First-principles data

compound & symmetry & system & method & remark & result & experiment \\
\hline
cubic Al1 Co1 Mn1 Nb1 & F-43m & (001) in-plane biaxial strain of -1% & PW91 & - & lowest Γ-point phonon frequency excluding acoustic modes (imaginary reported as negative) 214.2 cm-1 & - \\
rhombohedral ordered Mg$_{0.5}$Zn$_{0.5}$O & R3m & - & GGA-PBEsol & doubtful & directionally averaged hole effective mass (harmonic mean) 0.702 m_0 & - \\
Mo2S3Se & P3m1 & +3% uniaxial strain along [1-100] & rSCAN & - & calculated minimum vertical band gap 1.257 eV & - \\
rhombohedral Al4 C5 Hf1 Ta1 & R3m & - & MACE-MPA-0 (machine-learned potential) & - & enthalpy of formation -0.37 eV/atom & - \\
cubic double perovskite Sr$_{2}$ZnWO$_{6}$ & - & pressure: 8 GPa & GGA-PBEsol & - & calculated minimum vertical band gap 2.982 eV & - \\
trigonal In2 Pb3 S6 & P3m1 & - & DFT-LDA & - & enthalpy of formation -0.54 eV/atom & - \\
2H-InAs & - & - & PET-OMAD-S (machine-learned potential) & - & volume per atom 28.3 A^3/atom & InAs (F-43m): volume = 27.79 Å³/atom (diffraction) \\
rhombohedral ordered CoGe$_{0.25}$Si$_{0.75}$ & R3 & (0001) in-plane biaxial strain of -0.75% & GGA-PBE & - & ΔE vs. the undeformed cell 1.619 meV/atom; half-trace of the in-plane stress tensor (compression negative) -2.880 GPa & - \\
sphalerite-type CdTe & - & in the HgTe lattice & GGA-PBE & - & calculated minimum vertical band gap 0.516 eV & unstrained CdTe (sphalerite, F-43m): band gap = 1.5 eV (at Γ) \\
rhombohedral Sb2 Se2 Sn1 Te2 & R-3m & (0001) in-plane biaxial strain of +0.8% & r²SCAN & - & N(E) within ~0.2 eV of E$_{F}$ 0.329 states/eV per atom; ΔE vs. the undeformed cell 0.774 meV/atom; half-trace of the in-plane stress tensor (compression negative) 0.544 GPa & - \\
kesterite-type Cu$_{2}$ZnSnSe$_{4}$ & - & uniaxial [001] strain of -0.75% & GGA-PBE & - & a-axis lattice constant 5.785 Å; lattice parameter c 11.44 Å; ρ$_{calc}$ 5.439 g/cm^3; average nearest-neighbor distance 2.468 Å; distance from tin to the closest atom in its first coordination shell 2.619 Å; distance from Sn to its farthest first-shell neighbor 2.619 Å & unstrained Cu2ZnSnSe4 (I-4): density = 5.67 g/cm³; unstrained Cu2ZnSnSe4 (tetragonal, I-4): a = 5.681 Å \\
A-type Y2O3 & P-3m1 & - & GGA-PBEsol & - & volume per atom 13.3 A^3/atom & Y2O3 (Ia-3): volume = 14.87 Å³/atom (diffraction) \\
InGaSTe & Pm & +1.6% biaxial strain in the (001) plane & GW (G₀W₀@PBE) & - & calculated band gap 1.45 eV & - \\
tetragonal Al1 As1 Mn2 Sc1 & I4mm & non-spin-polarized & DFT-LDA & - & calculated band gap 0.00 eV & - \\
γ'-MoC & P6$_{3}$/mmc & in the MoN lattice & GGA-PBE & - & N(E) within ~0.2 eV of E$_{F}$ 0.321 states/eV per atom & - \\
tetragonal ordered Hf$_{0.5}$Zr$_{0.5}$O$_{2}$ & I4$_{1}$/a & - & r²SCAN & doubtful: it includes the strain energy of another functional's geometry & E − E(Pc) 20.25 meV/atom & - \\